First-principles data

1. Cs2PbClF3 (I4mm): DFT (PBEsol) piezoelectric coefficient e33 along the direction of its maximum 0.34 C/m2
2. ZrSn(BO3)2 (R-3): r²SCAN+rVV10 theoretical density 4.53 g/cm^3, energy relative to the most stable decomposition products 100 meV atom⁻¹, cohesion energy 6.57 eV/atom
3. CsNi2S2 (I4/mmm): DFT (r2SCAN) theoretical density 5.04 g/cm^3, energy relative to the most stable decomposition products 79 meV atom⁻¹, cohesion energy 3.91 eV/atom, DOS at EF 0.72 per eV per atom
4. Sn2SiSF6 (P1): r²SCAN+rVV10 with independent particles and HSE06's gap, where absorption reaches 1 per μm (remark: by direct transitions alone, 0.20 eV above the indirect gap) threshold energy hν for an absorption coefficient of 1 per micron 3.65 eV
5. ScZn10Al2 (Immm): r²SCAN+rVV10 transport spin polarisation Pt (negative for minority spin) 0.0 %, r.m.s. velocity on the Fermi surface 7.87 10⁵ m/s, lowest intraband plasma frequency over all polarization directions 4.56 eV, ρλ figure of merit 16.6 10⁻¹⁶ Ω m², ρ × λ (best axis) 13.3 10⁻¹⁶ Ω m², ρλ along the worst axis 19.4 10⁻¹⁶ Ω m²
6. CsRbO (F-43m): r²SCAN+rVV10 magnetization M 0.0 μB per atom
7. Rb2CuTaS4 (Fddd): DFT (r2SCAN) theoretical density 3.95 g/cm^3, cohesion energy 4.43 eV/atom
8. Pt5P2 (C2/c): DFT (r2SCAN) V/N 15 Å³/atom
9. PdSiSe3 (C2/m): r²SCAN, of the electrons alone, at long wavelengths double refraction 0.836, optical index n 2.832
10. Li5BiSe4 (Immm): r²SCAN+rVV10 maximum Brillouin figure of merit n⁷p²/(ρv) 2464.9 10⁻⁹ m² s/kg, dn_avg/dP 20.18 10⁻³ per GPa, largest stress-optical coefficient 37.82 per TPa, maximum M2 (longitudinal acoustic mode) 35.1 10⁻¹⁵ s³/kg
11. Tl3InCl4 (Im-3m): r²SCAN+rVV10 theoretical density 6.64 g/cm^3, energy relative to the most stable decomposition products 25 meV atom⁻¹, cohesion energy 3.02 eV/atom
12. Cs2ScGaBr6 (Fm-3m): r²SCAN+rVV10 theoretical Kane energy at the minimum direct band gap 0.06 eV
13. Sr2LaTaO6 (P2_1/c), temperature: 300: DFT (r2SCAN) wave-like tunneling fraction of the lattice thermal conductivity at room temperature from the Boltzmann transport equation with r2SCAN 27 %, τ_4ph⁻¹/τ_tot⁻¹ for heat-carrying modes (r2SCAN-BTE, T = 300 K) 16 %
14. InSbS2 (Pc): a fit to the RPA's screening (on r²SCAN's bands) screening parameter μ 1.16 Å⁻¹
15. Mg4Al3Ge4 (C2/m): r²SCAN, from the optical spectrum plasma frequency of the Drude term 4.49 eV
16. Zr5Os3H (P6_3/mcm): a learned potential, Reuss's bound at 300 K, on a structure that the potential relaxed and DFT didn't KR (300 K, MLIP) 168.8 GPa
17. LuTiNbO6 (Imm2): hybrid DFT (HSE06) V/N 10 Å³/atom
18. rock-salt scandium(III) nitride (Fm-3m): r²SCAN+rVV10 with independent particles and HSE06's gap, where absorption reaches 1 per μm (remark: by direct transitions alone, 1.09 eV above the indirect gap) threshold energy hν for an absorption coefficient of 1 per micron 2.00 eV
19. KTi3Bi3Te (Fmmm): DFT (r2SCAN) transport spin polarisation Pt (negative for minority spin) 0.0 %, lowest intraband plasma frequency over all polarization directions 0.34 eV, highest Drude plasma frequency along any direction 2.96 eV, ρλ figure of merit 34.7 10⁻¹⁶ Ω m², ρ × λ (best axis) 23.2 10⁻¹⁶ Ω m², r.m.s. velocity on the Fermi surface 3.80 10⁵ m/s
20. RbNaZnTe2 (Cccm): r²SCAN+rVV10 εs 11
21. lithium hydride (LiH) (P4_2/mnm), temperature: 600, bands: hse06, doping: 20: Boltzmann transport at a constant relaxation time (r²SCAN's bands fitted to HSE06's, with spin-orbit coupling) thermopower at 600 K for electron doping of 10²⁰ cm⁻³ within the constant scattering time approximation -121 μV/K, electron m*_cond at n = 10²⁰ cm⁻³ and 600 K 0.46 m_e, complexity factor Nv*K* at an electron doping level of 10²⁰ cm⁻³ and T = 600 K 1.1, maximum n-type power factor at 600 K (τ = 10 fs) 8.9 μW/(cm K²), maximum n-type power factor along the best axis at 600 K (τ = 10 fs) 11.1 μW/(cm K²), n-type power factor anisotropy at 600 K (best-axis peak over worst-axis value at the same doping) 2.5
22. Pb2LuSbO6 (P2_1/c): hybrid DFT (HSE06) theoretical smallest direct band-gap energy Eg,dir 3.81 eV
23. Na2Au (Pnma): DFT (r2SCAN) V/N 24 Å³/atom [experimental value: Na2Au (I4/mcm): volume = 25.31 Å³/atom (diffraction)]
24. RbNa2Nb3O9 (P3c1): a switching path (energies and Berry phases in r²SCAN+rVV10) theoretical polarization switching field 3.5 MV/cm
25. LaZn2Ga2 (I4/mmm), temperature: 300: PET-MAD, anharmonic (SCPH), static frequency at 300 K, on a structure that the potential relaxed and DFT didn't static-limit frequency of the softest q = 0 optical phonon at room temperature from SCPH with a machine-learned force field 51 cm⁻¹
26. Li5GeSi (R3m): DFT (r2SCAN) theoretical density 2.22 g/cm^3, energy relative to the most stable decomposition products 2 meV atom⁻¹, cohesion energy 2.68 eV/atom, DOS at EF 0.14 per eV per atom
27. HgPt4Se2S3 (C2/c): r²SCAN+rVV10 enthalpy of formation -0.4 eV/atom
28. MgPt2Be (P4/mmm): DFT (PBEsol) electron-phonon resistivity at room temperature along the direction of highest conductivity 3.49 μΩ cm, ρ_max/ρ_min over crystal directions 1.12, resistivity due to phonon scattering at 77 K, calculated with Ziman's formula 0.58 μΩ cm, phonon-limited TCR at room temperature 0.39 % per K, electron momentum relaxation time at room temperature (Drude model) 24.7 fs, PBEsol plasma energy 7.26 eV
29. Cu2ZnSiO4 (C222), element: Cu: DFT (r2SCAN) frequency of the softest of the zone-centre optic and cell-doubling modes calculated with r2SCAN 39 cm⁻¹
30. yttrium oxide chloride (YOCl) (R-3m): vdW-DF3-opt2 enthalpy of formation -3.4 eV/atom [experimental value: YOCl (P4/nmm): formation enthalpy = -1005 kJ/mol (powder, 298 K, solution calorimetry in 4 N HCl)]
31. Na2Be3O4 (C2): DFT (r2SCAN) (remark: without LO-TO splitting) highest phonon wavenumber at q = 0 (without LO–TO splitting) 1005 cm⁻¹
32. Cs2TlScI6 (Fm-3m): DFT (r2SCAN) mh* along the heaviest direction 1.295 m_e, splitting between the top two valence bands at the VBM 0.25 eV, max(⟨me*⟩, ⟨mh*⟩) 5.23 m_e, average effective mass m* of the heavier charge carrier relative to that of the lighter one 4.04